First-principles data

At the MACE-MPA-0 (machine-learned potential) level, HfZrMo2N4 (Pmm2) (remark: doubtful: it relaxed to a cell whose proportions differ from the given one's by over 8%) shows a heat of formation of -0.88 eV atom⁻¹. At the DFT (PBEsol) level, InLi3H8N4 (I-4) shows a hole effective mass (harmonic mean over directions) of 2.353 m_e. According to GFN1-xTB (tight binding), ordered In0.75Ga0.25N (Cm) ((001) in-plane biaxial strain of +2.4%) has an average volume per atom of 16.5 A^3/atom. At the DFT (r2SCAN) level, Cd2Zn2S3Se (R3m) (+3% [0001] uniaxial strain, lateral dimensions fixed) shows a conduction-band effective mass of 0.14 m_e. At the DFT (PBE) level, cubic monostrontium ruthenate (at 5 GPa) shows an average DOS within approximately ±0.2 eV of the Fermi level of 0.536 states/eV per atom, a degree of spin polarisation around EF of 4.17 % and a largest atomic spin magnetic moment of 0.816 Bohr magnetons. Experiment gives SrRuO3 (perovskite, Pnma) at ambient pressure an ordered moment of 1.4 μB (for Ru, neutron diffraction). At the MACE-MPA-0 (machine-learned potential) level, wurtzite GaAs (P63mc) (+2% biaxial strain in the (10-10) plane, other dimensions held) shows a strain energy of 8.489 meV atom⁻¹ and an average in-plane stress (σxx + σyy)/2 (tensile > 0) of 2.686 GPa. At the MACE-MPA-0+D3(BJ) (machine-learned potential) level, ordered HfSe1.5Te0.5 (Cm) (atomic ordering with Cm symmetry) shows a ΔE vs. P21/m order of -1.434 meV atom⁻¹. At the HSEsol level, calcium difluoride (Fm-3m) (shear strain of +4.5% between the [001] and [110] directions) shows a theoretical electronic band gap of 9.38 eV. When unstrained CaF2 (Fm-3m) is measured, the band gap is 12.0 eV.